Computed values

Compound & Symmetry & Case & observed & Theory & Result \\
\hline
1T-MnLi₂O₂ & - & start: HSE06 & - & G0W0 from HSE06 & bandgap from single-shot GW on top of HSE06 5.49 eV; G0W0/HSE06 lowest spin-allowed direct bandgap 5.57 eV; CBM spin splitting ΔE_CBM (G₀W₀/HSE06) 0.00 eV; splitting between majority- and minority-spin valence band edges in HSE06-based G0W0 0.00 eV \\
Mn₁₀Li₉O₂₀ & P1 & - & - & r²SCAN+U & G-modulus 66 GPa; Young's modulus of elasticity 165 GPa \\
AlNaTe₂ & I4/mcm & - & - & diffusion Monte Carlo on cohesion (with LDA's fixed nodes, against r²SCAN+rVV10) & ΔE_coh (DMC − DFT) -0.08 eV/atom \\
trirutile Fe₂LiF₆ & P4₂nm & - & - & r²SCAN+U & heat of formation -2.7 eV/atom \\
SiTe & Cmc2₁ & - & SiTe (amorphous): optical gap = 1.24 eV (mobility edge to mobility edge transition, pump-probe reflectivity) & HSE06 hybrid DFT & calculated minimum direct band gap 1.08 eV; calculated Eg (with SOC) 0.92 eV \\
AlAsO₄ & I4̄ & - & volume = 13.29 Å³/atom (diffraction) & r²SCAN+rVV10 & average volume per atom 16 Å³/atom \\
Cu₂Y₃(041) surface & Cmmm & - & - & r2SCAN meta-GGA & surface energy per unit area 1.1 J m⁻² \\
FeCoB & Ima2 & double counting: fixed, bands: r2scan, kelvin: 600 & - & r²SCAN+DMFT at 600 K with a fixed double counting & magnetic-ion contribution to the states at the poorer edge of the DMFT gap (0 if there is no gap or a wide band sets it) 0.00 %; site-averaged persistent magnetic moment μ_Fe in DMFT 1.17 Bohr magnetons \\
MnSbO₃ & Pnma & - & - & r²SCAN+U & largest atom-resolved magnetic moment 4.08 Bohr magnetons; saturation magnetic polarisation Js 0.00 T; energy by which FM order is favored over the best competing order -11 meV per magnetic atom \\
RuZnO₄ & Cmmm & - & - & r2SCAN meta-GGA & G-modulus 70 GPa; Young's modulus of elasticity 186 GPa \\
Zr5S2 & C2/c & (310) surface & - & r2SCAN meta-GGA & work function φ 3.4 eV \\
Zr2Mo2C3 & R-3m & (10-17) surface & - & r2SCAN meta-GGA & surface energy per unit area 1.6 J m⁻² \\
Al₄ZnAs₄Se & R3m & - & - & r2SCAN meta-GGA & incompressibility 73 GPa \\
Ra₃Si₄P₆ & P2₁/m & - & - & r2SCAN meta-GGA & magnetic moment 0.0 μB per atom \\
Ti2VC3 & P-3m1 & - & - & r2SCAN meta-GGA & average volume per atom 10 Å³/atom \\
GdOCl & P4/nmm & - & - & harmonic phonons (r²SCAN+rVV10, with PBEsol's Born charges) & lowest optical phonon frequency ω_opt(Γ) in r2SCAN (< 0 if imaginary) 111 1/cm; maximum Γ-point phonon frequency ω_max (r²SCAN, no non-analytic term correction) 503 1/cm; lowest cell-doubling phonon frequency (r2SCAN, negative if imaginary) 40 1/cm; r²SCAN minimum phonon frequency (negative if imaginary, otherwise set to 0) 0 1/cm; maximum phonon energy ħω_max (r²SCAN) 591 1/cm; average phonon frequency (r2SCAN) 246 1/cm \\
Co₄Zr₄Si₇(100) surface & I4/mmm & spin polarisation off & - & r2SCAN meta-GGA & work function φ 4.6 eV \\
double perovskite TiMgLa₂O₆ & - & - & volume = 12.10 Å³/atom (diffraction) & r2SCAN meta-GGA & average volume per atom 12 Å³/atom \\
WNiO₄ & P2/c & - & WNiO4 (P2/c): smallest direct gap = 3.0 eV (nanostructure, UV-Vis-NIR absorbance) & HSE06 hybrid DFT & calculated minimum direct band gap 4.06 eV \\
GeSi2O6 & C2 & - & - & AFQMC on the volume (against r²SCAN) & relative AFQMC correction to the equilibrium volume -0.9 % \\
Ba2NbO3N & Cmcm & - & - & r2SCAN meta-GGA & heat of formation -2.7 eV/atom \\
AuSb & Fm3̄m & - & - & r2SCAN meta-GGA & average volume per atom 23 Å³/atom \\
Pt3In4 & R-3m & - & - & r2SCAN meta-GGA & magnetic moment 0.0 μB per atom \\
AlMgON & Pca2₁ & - & - & AFQMC on cohesion (with the RPA's size correction) & atomisation energy per atom calculated with AFQMC 5.44 eV/atom; correlation fraction of the cohesive energy (E_coh^corr/E_coh) 32 % \\